| Crystal | Space group | Case | Theory | Mean atomic volume [Å^3/atom] | measured |
|---|---|---|---|---|---|
| dialuminium titanium pentaoxide (Al$_{2}$TiO$_{5}$) | Cmc2$_{1}$, No. 36 | +3% uniaxial strain along [010] | PBEsol | 10 | - |
| FeCo | Cmmm, No. 65 | - | PBEsol | 11 | FeCo (Pm-3m): volume = 11.66 Å³/atom (diffraction) |
| NaPSeTe | P3m1, No. 156 | at 1.5 GPa | PBE | 31 | - |
| Cu2GaAl2 | P3m1 | at 4 GPa | MACE-MPA-0 (machine-learned potential) | 14 | - |
| Al$_{3}$GaN$_{4}$ | P$\bar{4}$3m, No. 215 | - | r²SCAN | 11 | - |
| Al6N5As | P3m1 | - | PET-MAD-S 1.6 (machine-learned potential) | 12 | - |
| Zn$_{2}$Cd$_{6}$S$_{3}$Se$_{5}$ | R3m, No. 160 | - | PBEsol | 20 | - |
| cadmium germanium nitride (CdGeN$_{2}$) | R3m, No. 160 | - | PBE | 14 | - |
| Ge$_{4}$Si | I$\bar{4}$m2, No. 119 | - | revTPSS | 23 | - |
| hexagonal Laves phase Fe$_{2}$Ti | - | -3% biaxial strain in the (0001) plane | PBEsol | 12 | unstrained Fe2Ti (P63/mmc): volume = 13.00 Å³/atom (diffraction) |
| Sc6InN7 | R-3m | at 6 GPa | PBEsol | 11 | - |
| In2VPO8 | Amm2 | +3.6% biaxial strain in the (001) plane | PET-OMAD-S (machine-learned potential) | 13 | - |